Computed values

[r2SCAN] CaNiIn4 (100) in Cmcm, #63, treated as non-magnetic: surface energy γ = 0.9 J m⁻²
[HSE06] GeMo2O8 in P2/c, #13: κph(300 K) along a from HSE06 Boltzmann transport calculations = 6.92 W m-1 K-1, lattice thermal conductivity along the b axis at 300 K from the Boltzmann transport equation with HSE06 = 5.39 W m-1 K-1, c-axis κl at T = 300 K obtained by solving the BTE at the HSE06 level = 7.70 W m-1 K-1, phonon MFP at 50% of cumulative κL at 300 K from the HSE06 Boltzmann transport equation = 43.8 nm, average lattice thermal conductivity without isotope scattering at 300 K from the Boltzmann transport equation using HSE06 = 6.52 W m-1 K-1, four-phonon scattering fraction for heat-carrying phonons at 300 K (BTE, HSE06) = 3.9 %
[r2SCAN+rVV10] ThSe2 in Pnma: atomic volume = 25 A^3/atom; vs experiment: volume 25.41 Å³/atom (diffraction)
[PBEsol] D022 niobium trialuminide: electron-phonon-coupling-weighted log-average phonon energy = 31.0 meV, λep⟨(ħω)²⟩ = 99 meV²
[r2SCAN+rVV10] Y3GeTe2 in Immm, (103) surface: WF = 3.2 eV
[Meep, on r2SCAN] MgPd7Au4 in P-1, #2: extinction ratio of the wire grid at 193 nm = 13.0 dB, WGP transmittance at 193 nm = 24 %
[r2SCAN] divanadium carbide (V2C) in P-3m1, #164: electrical resistivity due to phonon scattering at 300 K in the direction of highest conductivity (r²SCAN plus any spin-orbit coupling correction) = 21.37 μΩ-cm
[isotropic Eliashberg theory in r2SCAN] SmThN2 in R-3m: Tc obtained from the isotropic Eliashberg equations with the r²SCAN functional = 0.9 K